Task: estimate the r2SCAN result for Al6P2AsSb3 (P3m1) (remark: without LO-TO splitting).
Answer: highest zone-center phonon 440 cm-1

Task: estimate the PBEsol+DMFT result for AgCuO2 (Pmna).
Answer: largest lasting moment of a d shell in the paramagnet 0.330 μB, largest instantaneous moment of a d shell 0.835 μB and mass enhancement of the quasiparticles 1.603

When unstrained MgSiAs2 (I-42d) is measured, the optical gap is 1.83 eV (at an unstated temperature).
Task: estimate the HSE06 result for chalcopyrite MgSiAs2 (I-42d) (under biaxial strain of +3% in the (001) plane).
Answer: computed smallest direct gap 1.558 eV, energy relative to the unstrained cell 9.222 meV/atom and mean in-plane stress, positive in tension 2.054 GPa

Q: What does HSE06 give for Ta3Ru (Cmcm)?
A: The density of states within about 0.2 eV of the Fermi level is 0.369 states/eV per atom.